formula, space group, case, method, volume per atom [Å^3/atom], experimental value
MoS4Se4W3, "Pm, No. 6", +1.5% uniaxial deformation along [010], GFN1-xTB (tight binding), 18.2, -
O3SiZn, "Imm2, No. 44", -2.4% isotropic strain within the (100) plane, PBEsol, 8.5, unstrained O3SiZn (C2/c): volume = 11.05 Å³/atom (diffraction)
C5GeSi5Sn, "P3m1, No. 156", +0.5% isotropic strain within the (0001) plane, PET-OMat-S (machine-learned potential), 12.9, -
Si11C, Pm, +0.5% biaxial strain in the (001) plane, MACE-MPA-0 (machine-learned potential), 18.8, -
Cu3Au-type MnNi3, -, -, PBE, 11.3, volume = 11.60 Å³/atom (diffraction)
Co2Cu4PdPt, "P4mm, No. 99", +1.5% isotropic strain within the (001) plane, MACE-MPA-0 (machine-learned potential), 12.9, -
C5GeSi6, "Cm, No. 8", +0.5% isotropic strain within the (001) plane, PBE, 12.0, -
FeMn2Pt, "F-43m, No. 216", -, PBEsol, 12.6, -
HfGe2SiO8, C2, -, PBEsol, 17.0, -
Ge2SiZr, "Cm, No. 8", -, PBE, 20.3, -
Fe4Pd, "R-3m, No. 166", -, MACE-MPA-0 (machine-learned potential), 12.7, -
CaGeS2, "R-3m, No. 166", -, SevenNet-0 (machine-learned potential), 21.8, -
HfO6SnSr2, "P4/m, No. 83", external pressure of 8 GPa, CHGNet 0.3.0+D3(BJ) (machine-learned potential), 13.0, -
AsIn4PSb2, "P3m1, No. 156", -2.25% isotropic strain within the (0001) plane, MACE-MPA-0+D3(BJ) (machine-learned potential), 29.9, -
HfTiC2, P4/mmm, -, MACE-MPA-0 (machine-learned potential), 11.6, -
HfN3Zr2, "P-3m1, No. 164", -3% isotropic strain within the (0001) plane, SevenNet-l3i5 (machine-learned potential), 11.7, -
CaO6PbZr2, "Amm2, No. 38", -, MACE-MPA-0+D3(BJ) (machine-learned potential), 14.2, -
M'-O4TaY, "P2/c, No. 13", +1.6% uniaxial deformation along [100], PBE, 12.7, unstrained O4TaY (P2/c): volume = 12.21 Å³/atom (diffraction)
tetragonal BaO2, -, -, PBEsol, 16.0, volume = 16.33 Å³/atom (diffraction)
InSc2AlO6, R3, +1.5% biaxial strain in the (0001) plane, PET-OMAD-S (machine-learned potential), 11.1, -
MgMnS2, C2/m, -, PET-OMat-S (machine-learned potential), 17.8, -
Ni, Im-3m, -, SevenNet-l3i5 (machine-learned potential), 10.9, "Ni (Fm-3m): volume = 10.94 Å³/atom (293 K, diffraction)"
Cd2SSe, "P-4m2, No. 115", +4.5% isotropic strain within the (001) plane, PET-OMat-S (machine-learned potential), 28.6, -
B2CdHfO6, "R-3, No. 148", external pressure of 4.5 GPa, SevenNet-0 (machine-learned potential), 10.8, -
CoFeMn2, "F-43m, No. 216", -1% isotropic strain within the (111) plane, PBE, 11.3, -
Co7Fe3, "P3m1, No. 156", -, PBE, 11.1, -
Rh, -, -, GFN1-xTB (tight binding), 14.2, volume = 13.75 Å³/atom (diffraction)
MnFeCo2Pt2Ni2, P4/mmm, +1.2% biaxial strain in the (001) plane, PBE, 12.7, -
rutile-type O2Ru, -, -, PET-OMat-S (machine-learned potential), 10.6, volume = 10.45 Å³/atom (diffraction)
SrAu5, P6/mmm, +0.75% uniaxial strain along [0001], PBE, 21.9, unstrained SrAu5 (P6/mmm): volume = 21.10 Å³/atom (diffraction)
CoFe2Ni2, "R-3m, No. 166", -, MEAM (force field), 11.3, -
MgO5Zn4, "Imm2, No. 44", +2.4% uniaxial deformation along [010], PBEsol, 11.9, -